First-principles data

* cubic Cd3ZnS4 in P-43m, fixed Cd3ZnSe4 cell: CHGNet 0.3.0 (machine-learned potential) bulk elastic modulus 36 GPa
* monoclinic Na5Cl3I2 in C2/m, (001) biaxial strain, ε = +0.5%: HSE06@PBE calculated E_g 4.37 eV
* monoclinic MoReTe4 in Cm: LDA (remark: doubtful: it includes the strain energy of another functional's geometry) heat of formation -0.08 eV atom⁻¹
* tetragonal Fe2Co3Ga in P4/mmm, (100) biaxial strain, ε = -3%: PBEsol cell parameter along the c axis 8.126 Å, ρ 9.073 g cm⁻³, nearest-neighbor distance averaged over all atoms 2.413 Å, shortest Ga–neighbor distance in the first coordination shell 2.453 Å, d_max from Ga to its first coordination shell 2.453 Å, relative change in the (100) interplanar spacing 4.175 %
* Ir2Sb in Fm-3m: PBE (remark: without LO-TO splitting) ω_max(Γ) 228 cm-1
* GaAl3 in C2/m: PBE unit-cell edge length a 9.627 Å, cell length b 2.936 Å, cell parameter along the c axis 4.906 Å, ρ 3.678 g cm⁻³, nearest-neighbor distance averaged over all atoms 2.854 Å, conventional-cell β 101.2 deg
* willemite-II Si3N4 in I-43d, +1% biaxial strain in the (111) plane: HSE06@PBE calculated E_g 5.41 eV; vs measured: unstrained Si3N4 (amorphous): band gap = 5.0 eV (approximate value)
* hexagonal WMoS4 in P-6m2, (0001) biaxial strain, ε = +2.4%: PBEsol+SOC hole eff. mass (directional harmonic avg.) 0.590 mₑ
* monoclinic Sn2GeSi3N8 in Pm, (010) biaxial strain, ε = -3%: LDA (remark: doubtful) hole eff. mass (directional harmonic avg.) 2.058 mₑ
* CuIn2GeO6 in P-6m2: PET-OMat-S (machine-learned potential) V/N 12.1 Å3/atom
* Na2Hf3Cl8 in R-3m: PBE heat of formation -1.43 eV atom⁻¹
* trigonal Al4PAsSb2 in P3m1: PBE V/N 26.0 Å3/atom
* monoclinic Ti3N2P2 in P21/m: LDA V/N 14.6 Å3/atom
* hexagonal-diamond Ge, (0001) biaxial strain, ε = +2.4%: GFN1-xTB (tight binding) lowest q = 0 optical phonon frequency ν_opt (minus sign if imaginary) 50.36 cm-1
* monoclinic B3Al3N4P2 in Cm: vdW-DF-C09 V/N 10.9 Å3/atom
* tetragonal MnCoPd3Ni3 in P-4m2, -3% (001) biaxial strain, out-of-plane dimension fixed: CHGNet 0.3.0 (machine-learned potential) strain energy per atom 24.84 meV/atom, average of the two in-plane principal stresses (tension taken as positive) -11.53 GPa
* orthorhombic Pb2HfTiO6 in Pmm2, (001) biaxial strain, ε = -2%: PBE d_max from O to its first coordination shell 2.080 Å, relative change in the (001) interplanar spacing 5.496 %
* orthorhombic MnCo2Ni in Pmm2: PET-OMat-S (machine-learned potential) V/N 11.0 Å3/atom
* trigonal Se, 2 GPa: r2SCAN+D3(BJ) volume strain ε_V -9.586 %
* cubic KNaVF6 in F-43m, (001) biaxial strain, ε = +2%: MACE-MPA-0 (machine-learned potential) strain energy per atom 2.251 meV/atom, average of the two in-plane principal stresses (tension taken as positive) 1.001 GPa
* orthorhombic CsInSeTe in Fmmm: PBEsol average electron effective mass 0.36 mₑ
* 3R-LaCuO2: PBE (remark: without LO-TO splitting) ω_max(Γ) 621 cm-1; vs measured: highest zone-centre phonon = 652 cm⁻¹ (3-layer polytype, powder, Raman)
* orthorhombic Al2PbSnO6 in Pmm2: SevenNet-l3i5 (machine-learned potential) V/N 18.1 Å3/atom
* B20 MnSi, (001) biaxial strain, ε = +0.5%: PBE ρ 5.896 g cm⁻³, nearest-neighbor distance averaged over all atoms 2.291 Å, shortest Mn–neighbor distance in the first coordination shell 2.291 Å, d_max from Mn to its first coordination shell 2.789 Å, relative change in the (001) interplanar spacing -0.290 %; vs measured: unstrained MnSi (P213): density = 5.9 g/cm³ (given as specific gravity)